Computed values

Calculations on HfAg₂Au [I4/mmm] with HSE06 (remark: without LO-TO splitting) yield a top optical phonon of 162 cm-1.
Calculations on SrCaHf₂O₆ [Imm2] with PBEsol yield a transverse speed of sound in a polycrystal of 3.106 km/s and an elastic Debye temperature of 438.6 K.
With PBEsol, we obtain for ZnGa2Te2Se2 [C2] a transverse speed of sound in a polycrystal of 2.040 km/s and an elastic Debye temperature of 225.7 K.
Calculations on V₂Pb [I4/mmm] with LDA yield an elastic Debye temperature of 346.8 K.
With HSE06, we obtain for Sc₂SiGe [Amm2] (+3.38% shear strain between [010] and [001]) a calculated band gap of 0.00 eV.
With PBEsol, we obtain for ZrTiHf2O8 [C222] a lowest optical phonon at the zone centre (negative if imaginary) of 94.85 cm⁻¹, a mean lattice thermal conductivity at 300 K of 7.632 W/(m K) and a mean lattice thermal conductivity at 300 K with a single isotope of each element of 7.659 W/(m K).
Calculations on Al2B3N5 [I-4m2] (at 10 GPa) with PBEsol (remark: without LO-TO splitting) yield a top optical phonon of 1152 cm-1.
Calculations on ZnGa₂SSe₃ [P1] with PBEsol yield a static permittivity of 10.6.
With PBEsol, we obtain for InCuHfSe3 [Cmcm] a volume of 21.9 Å³/atom.
With rev-vdW-DF2, we obtain for 2H-WSe₂ (+1.8% shear strain between [11-20] and [0001]) an energy relative to the unstrained cell of 0.345 meV/atom and a shear stress of 0.298 GPa.
With SCAN, we obtain for PdPtGe [P4/nmm] (remark: doubtful: it includes the strain energy of another functional's geometry) an energy of formation of -0.54 eV/atom.
Calculations on rhombohedral perovskite KNbO₃ (+2.4% biaxial strain in the (11-20) plane, other dimensions held) with r²SCAN yield a mean distance to the nearest neighbour of 2.059 Å, a shortest distance from K to its first shell of neighbours of 2.781 Å and a longest distance from K to its first shell of neighbours of 3.021 Å.
Calculations on InGaAl₂P₄ [I-4] with BLYP yield a static permittivity of 12.3.
Calculations on YAgTeSe [Cmm2] with PBE0 (remark: doubtful: it includes the strain energy of another functional's geometry) yield an energy of mixing from YAgSe2 and YAgTe2 in the P-421m structure of 12.87 meV/atom.
With PBEsol, we obtain for ZnCd₃STe₃ [R3m] an energy of formation of -0.42 eV/atom.
Calculations on AuCuInGaTe₄ [I-4] with PET-OMat-S (machine-learned potential) yield a volume of 31.2 Å³/atom.
Calculations on LaYGa2In2 [P-3m1] with WC yield a density of states within about 0.2 eV of the Fermi level of 0.501 states/eV per atom.
With r²SCAN, we obtain for NaLi₂Zr₃Rh₃Sn₃ [Imm2] (at 3 GPa) (remark: without LO-TO splitting) a top optical phonon of 402 cm-1.
Calculations on LiTaIrAl [F-43m] (+4.5% biaxial strain in the (001) plane, other dimensions held) with PBEsol (remark: doubtful) yield a static permittivity of 39.2.
With r²SCAN, we obtain for Y₂In₃Ga₃N₈ [P3m1] a hole mass (harmonic mean over directions) of 0.468 m_e.
Calculations on K₂Tl₃InBr₆ [C2] with DD-RSH-CAM+SOC yield a calculated band gap of 3.84 eV.
Calculations on YPt₂Li [I4/mmm] with PBEsol yield a density of states within about 0.2 eV of the Fermi level of 0.408 states/eV per atom, a mean Fermi velocity of 6.248 10⁵ m/s, a shear modulus (Hill average) of 31.98 GPa, a Young's modulus (Hill average) of 87.72 GPa, an elastic constant C11 of 141.4 GPa and an elastic constant C12 of 80.83 GPa.
Calculations on HfRuIrGa [F-43m] (on the lattice of TiRuIrGa) with HSE06 (remark: doubtful) yield a calculated smallest direct gap of 0.321 eV.
Measurements on HgSe (F-43m) find a volume of 28.15 Å³/atom (diffraction). With Stillinger-Weber (force field), we obtain for HgSe [P42/mnm] a volume of 30.3 Å³/atom.